DFT results

Within r²SCAN, In2Ga2PAs3 [R3m] is found to have a theoretical Eg (direct) of 0.410 eV.
Hf2ZrGeO8 [R3m] was studied in GGA-PBE, where its V/N equals 10.7 A^3/atom.
Within LDA, Zr2InC MAX phase [P63/mmc] (remark: doubtful: the average over energy may be far from the value at the Fermi level itself, and can even change the other way) is found to have a D(E) averaged from about 0.2 eV below to about 0.2 eV above EF of 0.288 states/eV per atom.
Within PET-OMat-S (machine-learned potential), cadmium gallium selenide (CdGa2Se4) [Fmm2] is found to have a V/N of 26.8 A^3/atom. Experimentally, CdGa2Se4 (I-4) has a volume of 25.28 Å³/atom (diffraction).
Within optB88-vdW, MgPtAgGa [F-43m] is found to have a theoretical energy band gap of 0.00 eV.
Within r²SCAN+rVV10, RuB2 [Pmmn] (+0.8% biaxial strain in the (001) plane) is found to have a D(E) averaged from about 0.2 eV below to about 0.2 eV above EF of 0.194 states/eV per atom, an E_strained − E_unstrained of 2.159 meV per atom and a mean in-plane normal stress in the tension-positive convention of 5.005 GPa.
Within GGA-PBE, MoAsBr [R3m] is found to have a hole conductivity effective mass (directional harmonic mean) of 1.143 mₑ.
Within optB88-vdW, CsSbP2O8 [P-3] is found to have a hole conductivity effective mass (directional harmonic mean) of 2.503 mₑ.
Within GGA-PBEsol, In2Ga3Al3N8 [Cm] is found to have a hole conductivity effective mass (directional harmonic mean) of 0.520 mₑ.
MgSiNSb [P3m1] (+2% [0001] uniaxial strain) was studied in GGA-PBEsol, where its E_strained − E_unstrained equals 2.329 meV per atom and its uniaxial stress (tension positive) equals 1.832 GPa.
Ge3Si [C2/m] (-3% biaxial strain in the (001) plane) was studied in r²SCAN+rVV10, where its V/N equals 21.1 A^3/atom.
Within WC, bcc Fe [Im-3m] is found to have a D(E) averaged from about 0.2 eV below to about 0.2 eV above EF of 0.935 states/eV per atom, a ⟨vF⟩ of 4.269 10⁵ m/s, a spin polarization near EF of 43.16 % and a max. atomic spin moment ms of 2.081 μ_B. As measured, it has an ordered moment of 2.22 μB (bcc, for Fe, polarised neutron diffraction).